Formula  Space group  System  observed  Method  Remark  Result
Mo3WS8  Imm2  +1% uniaxial strain along [100]  -  r²SCAN  -  computed Eg^dir 1.638 eV
FePtNi₂  #187  -1.2% uniaxial strain parallel to [11̄00]  -  GGA-PBE  -  average strain perpendicular to the loading direction 0.363 %
willemite-II Si3N4  I-43d  -3% biaxial strain in the (110) plane  Si3N4 (amorphous): electron mass 0.5 m_e (film, approximate value)  GLLB-SC  doubtful  electron effective mass 0.62 m0
Pb₂CdTe₃  #164  -  -  MACE-MPA-0 (machine-learned potential)  -  single-crystal elastic constant C44 18.71 GPa; νH 0.333; isotropic aggregate VP 2.847 km/s; S-wave velocity of the polycrystalline material 1.426 km/s; Debye temperature derived from elastic moduli 148.4 K
Fe₂Pt₃Pd₃  #65  at 20 GPa  -  GGA-PBE  -  density of states within about 0.2 eV of the Fermi energy 0.997 states/eV per atom; DOS spin polarization near EF -38.62 %; highest spin moment of any atom 3.102 μ_B
Mg3ZnO4  Pm-3m  +0.8% biaxial strain in the (001) plane  -  HSE06@PBE  -  computed Eg^dir 4.765 eV
Ga₄InN₅  #166  -  -  MACE-MPA-0 (machine-learned potential)  -  softest optical mode frequency at q = 0 (negative if unstable) 64.90 1/cm
NbTiSi2  Cmmm  -  -  r²SCAN  doubtful: it includes the strain energy of another functional's geometry  E_f -0.4 eV per atom
CaSe₂  #139  -  -  r²SCAN  -  E_f -1.4 eV per atom
Ti₂Ag  #139  -  -  r²SCAN  -  volume per atom 17 Å³/atom
Sr₃CdCrO₆  #167  -  -  PBE+U  -  lattice constant a 9.736 Å; c 11.51 Å
Co₄Ge₇Si  #5  +1.5% uniaxial strain parallel to [100]  -  GGA-PBE  -  distance from Si to its farthest first-shell neighbor 2.427 Å; average strain perpendicular to the loading direction -0.365 %
layered hexagonal aluminium nitride  -  (101̄0)-plane biaxial strain: +1.5%, cell clamped out of plane  AlN (F-43m): highest zone-centre phonon 646 cm⁻¹ (film, infrared spectroscopic ellipsometry)  GGA-PBE  without LO-TO splitting  highest optical phonon frequency at Γ 651 1/cm
V₂WMoS₈  #156  -  -  r²SCAN+rVV10  -  computed energy gap 0.0 eV
beryllium dichloride  #164  -1.6% uniaxial strain parallel to [11̄00]  unstrained BeCl2 (α' (metastable, orthorhombic body-centred, SiS2 type), Ibam): density 1.899 g/cm³  PBE+D3(BJ)  -  lattice constant a 3.200 Å; mass per unit volume 2.567 g/cm^3; average nearest-neighbor distance 2.208 Å; minimum first-shell distance around Cl 2.208 Å; distance from Cl to its farthest first-shell neighbor 2.262 Å; average strain perpendicular to the loading direction 0.454 %
Au₂AgSb  #187  -  -  DFT-LDA  -  density of states within about 0.2 eV of the Fermi energy 0.321 states/eV per atom; average electron speed at the Fermi level 10.87 10⁵ m/s
H₁₂CuSnN₂O₆  #2  -3% isotropic strain within the (100) plane  -  HSE  -  computed energy gap 4.0 eV
LaIr₃Ge₂  #191  -  -  GGA-PBEsol  -  softest optical mode frequency at q = 0 (negative if unstable) 47.88 1/cm
tetragonal zirconium oxide  -  +1.6% axial strain along [100] at fixed cross-section  -  rigid-ion Morse (force field)  doubtful  energy difference ΔE with respect to the unstrained lattice 4.262 meV/atom; uniaxial stress (+ tensile, − compressive) 7.609 GPa
Ba2CuTe3  P-6  -  -  GGA-PBEsol  -  E_f -0.7 eV per atom
AsBNP  #156  -  -  r²SCAN  -  density of states within about 0.2 eV of the Fermi energy 0.248 states/eV per atom; average electron speed at the Fermi level 4.395 10⁵ m/s
wurtzite boron nitride  -  -  formation enthalpy -262 kJ/mol (w-BN (wurtzitic), 298 K, derived from measured w-BN to h-BN transformation enthalpy, differential scanning calorimetry)  GGA-PBE  -  E_f -1.2 eV per atom
Cu₂SSe  #99  -  -  rev-vdW-DF2  -  E_f -0.1 eV per atom
rocksalt calcium monoselenide  #225  sheared by +1.12% between the [001] and [110] axes  unstrained CaSe (Fm-3m): highest zone-centre phonon 168 cm⁻¹ (single crystal, infrared reflection)  GGA-PBEsol  without LO-TO splitting  highest optical phonon frequency at Γ 182 1/cm